LiO4I (space group #88), 2D slab, 1 monolayer | r2SCAN+D4 | ionisation energy 8.9 eV
Ge2SSe (space group #11), 2D slab, thickness of 3 layers | DFT (PBEsol) | theoretical smallest direct gap 1.111 eV [expt.: bulk Ge2SSe (alloy, Pnma): smallest direct gap 1.38 eV (polarised absorption and photoreflectance)]
WGeSi (space group #38), point defect V_{Ge}^{0} (next to 2 Ge, 3 Si and 5 W), 24-site supercell, all Δμ = 0 relative to the elemental phases | DFT (PBE) (remark: doubtful: it includes the strain energy of another functional's geometry) | defect formation energy 1.3 eV
hafnium(IV) sulfide (space group #122) | DFT (PBE) | lattice parameter along the a axis 6.102 angstrom | lattice constant c 10.48 angstrom | ρ_calc 4.130 g/cm^3 | average nearest-neighbour interatomic distance 2.403 angstrom | closest atom–atom distance 2.403 angstrom [expt.: HfS2 (P-3m1): density 6.18 g/cm³ (pycnometry)]
CdHgZnS3 (space group Cm), (010) surface, 4.1 Å film | DFT (PBE) | average nearest-neighbour interatomic distance 2.351 angstrom | slab thickness between the outermost nuclei 2.420 angstrom | closest atom–atom distance 2.268 angstrom
InGaS2 (space group #186), 2D slab, 1 monolayer | optB88-vdW (remark: doubtful) | ionisation energy 6.4 eV
FeB-type MnB (space group Pnma) | PET-OMat-S (machine-learned potential) | V/N 8 Å³ per atom [expt.: volume 8.58 Å³/atom (diffraction)]
Cs2PtC2(11-20) surface (space group #164), thickness t = 8.6 Å | DFT (r2SCAN) | electron affinity 1.3 eV
MoSeS (space group C2/m), sheet, 1 layer | PBE+D3(BJ) | E_form -0.8 eV atom⁻¹
CuAg3I4 (space group #215) | PBE0 | theoretical band-gap energy 3.1 eV
SnSi5 (space group Imm2), Al substituting for Si (next to 4 Si), 4% Al | DFT (PBEsol) (remark: doubtful: the k-points may have missed a band edge, or a crossing of bands) | theoretical largest energy gap near the Fermi level 0.323 eV
Cu2As (space group P4/nmm) | DFT (PBEsol) | average DOS within approximately ±0.2 eV of the Fermi level 0.323 states/eV per atom
body-centered cubic vanadium metal(1 1 0) surface, thickness t = 16.7 Å | MACE-MPA-0 (machine-learned potential) | surface energy per unit area 2.5 J/m^2 [expt.: V (bcc, Im-3m): mean surface energy 2.5 J/m²]
Ge3SiO8 (space group #12), point defect Ge_{Si}^{0}, calculated in a cell of 48 atoms | DFT (r2SCAN) | average displacement of first-nearest-neighbor atoms away from the defect site 0.073 angstrom | maximum atomic displacement in the host lattice 0.082 angstrom
NbSeTe (space group #186), 2D slab, 1 monolayer | DFT-LDA | theoretical band-gap energy 0.0 eV
ZnS2 (space group Pa-3), (001) surface, 12.0 Å film | HSE06@PBE | electron affinity 3.3 eV
SnGeSb2Te5(0 1 0) surface (space group #8), thickness t = 12.2 Å | DFT (PBE) | ionisation energy 4.4 eV
vacancy-ordered double perovskite rubidium hexabromotellurate(IV), point defect V_{Br}^{0}, calculated in a cell of 36 atoms | PBE+D3(BJ) | net magnetic moment of the simulation cell (spin only) 1 μ_B | largest local spin magnetic moment μ_spin 0.520 μ_B
palladium(1 1 1) surface, thickness t = 6.8 Å | DFT (PBE) | average DOS within approximately ±0.2 eV of the Fermi level 2.540 states/eV per atom
VWN2 (space group #187) | DFT (PBE) | average DOS within approximately ±0.2 eV of the Fermi level 0.494 states/eV per atom | mean Fermi velocity ⟨v_F⟩ 4.300 10⁵ m/s | Hill shear modulus 224.4 GPa | Hill Young's modulus E_H 555.1 GPa | stiffness matrix element C11 659.8 GPa | stiffness matrix element C12 175.4 GPa
WMoGeSi3 (space group #38) | SevenNet-l3i5 (machine-learned potential) | V/N 14 Å³ per atom
Ti2GeNi3 (space group C2) | optB88-vdW | average DOS within approximately ±0.4 eV of the Fermi level 0.770 states/eV per atom
ZnSiCS (space group #160), 2D slab, thickness of 3 layers | r2SCAN+D3(BJ) (remark: doubtful) | electron work function 3.7 eV
NaCl-type strontium monosulfide(0 0 1) surface, thickness t = 14.9 Å | DFT (PBEsol) | electron affinity 2.3 eV